First-principles data

We ran DFT (r2SCAN) on WAl4 in Cm, monoclinic and found that its theoretical density is 6.12 g/cm³, its energy relative to competing phases is 34 meV per atom, its cohesive energy (E_coh) is 4.62 eV/atom and its D(EF) is 0.33 per eV per atom. When WAl4 (Cm) is measured, the density is 6.04 g/cm³ (X-ray). We ran DFT (r2SCAN) on the (011) surface of Ni11Ir24Sb in Pmmm and found that its surface energy σ is 2.30 J m⁻². We ran DFT (r2SCAN) on the (110) surface of BaFeO4 in Pnma and found that its surface energy σ is 0.42 J m⁻². We ran r2SCAN+rVV10 on Rb2Re3N6H in P6_3/mcm, hexagonal and found that its magnetization M is 0.00 μB per atom. When Ga12O17 in P-1, triclinic is calculated with DFT (r2SCAN), the V/N is 10.8 Å^3/atom. When TiV2W4Tl in I4/mmm, tetragonal is calculated with DFT (r2SCAN), the theoretical density is 13.59 g/cm³, the energy relative to competing phases is 60 meV per atom, the cohesive energy (E_coh) is 6.02 eV/atom and the D(EF) is 0.55 per eV per atom. When LuHf2IrGeAs in Pmmn, orthorhombic is calculated with DFT (r2SCAN), the theoretical density is 12.25 g/cm³, the energy relative to competing phases is 85 meV per atom, the cohesive energy (E_coh) is 6.24 eV/atom and the D(EF) is 0.38 per eV per atom. We ran DFT (r2SCAN) on ScWN3 in I4/m, tetragonal and found that its formation enthalpy is -1.03 eV/atom. When PbLa2Sb2Te3 in Cmcm, orthorhombic is calculated with r2SCAN+rVV10, the V/N is 31.5 Å^3/atom. When Pr7Ni29Ru6 in P-6, hexagonal is calculated with DFT (r2SCAN), the theoretical density is 8.96 g/cm³ and the D(EF) is 0.896 per eV per atom. When Fe2Ge in Pbcm, orthorhombic is calculated with DFT (r2SCAN), the theoretical density is 8.04 g/cm³, the energy relative to competing phases is 110 meV per atom, the cohesive energy (E_coh) is 4.36 eV/atom and the D(EF) is 0.64 per eV per atom. We ran DFT (r2SCAN) on YOsAl2 in Cmcm and found that its shear modulus of elasticity is 35 GPa and its modulus of elasticity is 93 GPa. We ran r2SCAN+U on VSbO5 in Cc, monoclinic and found that its shear modulus of elasticity is 85 GPa and its modulus of elasticity is 214 GPa. When TcSn15Ge31Si16O in P1 is calculated with hybrid DFT (HSE06), the calculated bandgap is 0.43 eV. When elpasolite Cs2NaLaF6 in Fm-3m, cubic is calculated with DFT (r2SCAN), the formation enthalpy is -3.54 eV/atom. When Li2HgCl4 in Imma is calculated with r2SCAN+rVV10, averaged at 300 K, the average hole effective mass is 1.55 m0. We ran DFT (r2SCAN) on WAl3(100) surface in C2/m, monoclinic and found that its surface energy σ is 2.02 J m⁻². When the (21-30) surface of SrPtSn in P-62m is calculated with DFT (PBEsol), the surface energy σ is 0.89 J m⁻². When CsHf6Zr3N12 in C2/m is calculated with DFT (r2SCAN), the V/N is 16.1 Å^3/atom. When Ti5Si2Te2 in Cmce, orthorhombic is calculated with DFT (r2SCAN), the theoretical density is 5.76 g/cm³, the energy relative to competing phases is 37 meV per atom, the cohesive energy (E_coh) is 4.93 eV/atom and the D(EF) is 0.44 per eV per atom. We ran DFT (r2SCAN) on Bi2MgCdZnBr12 in P312, trigonal and found that its V/N is 32.2 Å^3/atom. We ran DFT (r2SCAN) on Ba13Au14Bi14 in P-3m1, trigonal and found that its V/N is 32.9 Å^3/atom. When vaterite-type YBO3 in C2/c, monoclinic is calculated with an estimate of Ce³⁺'s light (PBEsol ΔSCF and a learned potential's force constants, scaled to measurement), the estimated Ce³⁺ 5d–4f photoluminescence (PL) energy is 3.38 eV. When TcAl2 in I4/mmm, tetragonal is calculated with DFT (r2SCAN), the theoretical density is 5.87 g/cm³, the energy relative to competing phases is 68 meV per atom, the cohesive energy (E_coh) is 4.93 eV/atom and the D(EF) is 0.66 per eV per atom.